First-principles data

Calculations on orthorhombic Y2TiNiCu2Al3 (Amm2) with SevenNet-l3i5 (machine-learned potential) (remark: without LO-TO splitting) yield a highest zone-center phonon of 331 cm⁻¹.
Calculations on cubic Sr6SnGeNF (F-43m) (fixed Sr6SnPbNF cell) with DFT-PBEsol (remark: without LO-TO splitting) yield a highest zone-center phonon of 375 cm⁻¹.
With DFT-r2SCAN, we obtain for monoclinic SbNO (Cc) (remark: without LO-TO splitting) a highest zone-center phonon of 885 cm⁻¹.
When ZnO (P63mc) is measured, the highest zone-centre phonon is 552 cm⁻¹ (the silent B1 mode, at 10 K, by inelastic neutron scattering, on a single crystal). Calculations on trigonal zinc oxide (P3m1) with DFT-PBEsol (remark: without LO-TO splitting) yield a highest zone-center phonon of 539 cm⁻¹.
Calculations on Sr2Ni2Si5Ge (Amm2) with DFT-r2SCAN (remark: without LO-TO splitting) yield a highest zone-center phonon of 346 cm⁻¹.
Calculations on rhombohedral Co3Al2 (R-3m) with DFT-r2SCAN (remark: without LO-TO splitting) yield a highest zone-center phonon of 388 cm⁻¹.
Calculations on cubic Sc2ZnGa (Fm-3m) with DFT (LDA) (remark: without LO-TO splitting) yield a highest zone-center phonon of 244 cm⁻¹.
With PET-OMat-S (machine-learned potential), we obtain for trigonal Mg3HgS2Te2 (P3m1) (remark: without LO-TO splitting) a highest zone-center phonon of 344 cm⁻¹.
Calculations on monoclinic silver carbonate (P21/m) (at a pressure of 5 GPa) with DFT-PBEsol (remark: without LO-TO splitting) yield a highest zone-center phonon of 1524 cm⁻¹.
Calculations on Cd4ZnSTe4 (R3m) (-0.5% biaxial strain in the (11-20) plane) with DFT-r2SCAN (remark: without LO-TO splitting) yield a highest zone-center phonon of 272 cm⁻¹.
Calculations on tetragonal Mg2CdZnSe4 (P-4m2) with DFT-PBEsol (remark: without LO-TO splitting) yield a highest zone-center phonon of 327 cm⁻¹.
With DFT-PBEsol, we obtain for tetragonal CuSc4AlTe8 (P-42m) (fixed CuIn4AlTe8 cell) (remark: without LO-TO splitting) a highest zone-center phonon of 304 cm⁻¹.
With MACE-MPA-0 (machine-learned potential), we obtain for tetragonal V2Sn (I4/mmm) (at a pressure of 3 GPa) (remark: without LO-TO splitting) a highest zone-center phonon of 251 cm⁻¹.
Calculations on In4AlGaP4Sb2 (P1) (on the lattice of In4AlGaAs4Sb2) with DFT-r2SCAN (remark: without LO-TO splitting) yield a highest zone-center phonon of 372 cm⁻¹.
With DFT-PBEsol, we obtain for SrPtTe (I41md) (remark: without LO-TO splitting) a highest zone-center phonon of 181 cm⁻¹.
With DFT-r2SCAN, we obtain for CsAgBr2 (R-3m) (remark: without LO-TO splitting) a highest zone-center phonon of 118 cm⁻¹.
With DFT-PBEsol, we obtain for Mg2Zn3S4Se (R3m) (on the lattice of Mg2Cd3S4Se) (remark: without LO-TO splitting) a highest zone-center phonon of 333 cm⁻¹.
With PET-OMAD-S (machine-learned potential), we obtain for trigonal Pt2Al3 (P-3m1) (remark: without LO-TO splitting) a highest zone-center phonon of 345 cm⁻¹.
Calculations on rhombohedral CsYIn2Br6 (R3) with DFT-PBEsol (remark: without LO-TO splitting) yield a highest zone-center phonon of 179 cm⁻¹.
Calculations on tetragonal AlBAs2 (P-4m2) (biaxially strained by +1.5% in the (001) plane) with PET-MAD-S 1.6 (machine-learned potential) (remark: without LO-TO splitting) yield a highest zone-center phonon of 633 cm⁻¹.
With DFT-PBEsol, we obtain for orthorhombic MgIr3 (Imm2) (remark: without LO-TO splitting) a highest zone-center phonon of 346 cm⁻¹.
Calculations on cubic Ba2TiMnO6 (Fm-3m) with DFT-r2SCAN (remark: not the ground state; without LO-TO splitting) yield a highest zone-center phonon of 712 cm⁻¹.
With BEEF-vdW, we obtain for cubic Pt2CuLi (Fm-3m) (remark: without LO-TO splitting) a highest zone-center phonon of 407 cm⁻¹.
Calculations on monoclinic Au2AgNiIn2 (C2) (biaxially strained by +3% in the (010) plane) with PET-OMat-S (machine-learned potential) (remark: without LO-TO splitting) yield a highest zone-center phonon of 192 cm⁻¹.
Calculations on tetragonal LiIn5 (P4/mmm) with DFT-r2SCAN (remark: without LO-TO splitting) yield a highest zone-center phonon of 264 cm⁻¹.
Calculations on orthorhombic Nb2Ta2CN2 (Imm2) with DFT-PBEsol (remark: without LO-TO splitting) yield a highest zone-center phonon of 705 cm⁻¹.
Calculations on hexagonal Ti4ZnInN2 (P-6m2) with DFT-r2SCAN (remark: without LO-TO splitting) yield a highest zone-center phonon of 592 cm⁻¹.
Calculations on tetragonal Pd2CuAl (I4/mmm) with GAM (remark: without LO-TO splitting) yield a highest zone-center phonon of 288 cm⁻¹.
Calculations on monoclinic CH5NO2 (Pc) (at a pressure of 2 GPa) with r²SCAN+D3(BJ) (remark: without LO-TO splitting) yield a highest zone-center phonon of 3286 cm⁻¹.
With DFT-r2SCAN, we obtain for orthorhombic Hf2ZrN (Immm) (remark: without LO-TO splitting) a highest zone-center phonon of 553 cm⁻¹.
With DFT-PBEsol, we obtain for YPd (Cmcm) (remark: without LO-TO splitting) a highest zone-center phonon of 172 cm⁻¹.
With DFT-r2SCAN, we obtain for monoclinic ordered W0.5Mo0.5Ge2 (C2/m) (remark: without LO-TO splitting) a highest zone-center phonon of 270 cm⁻¹.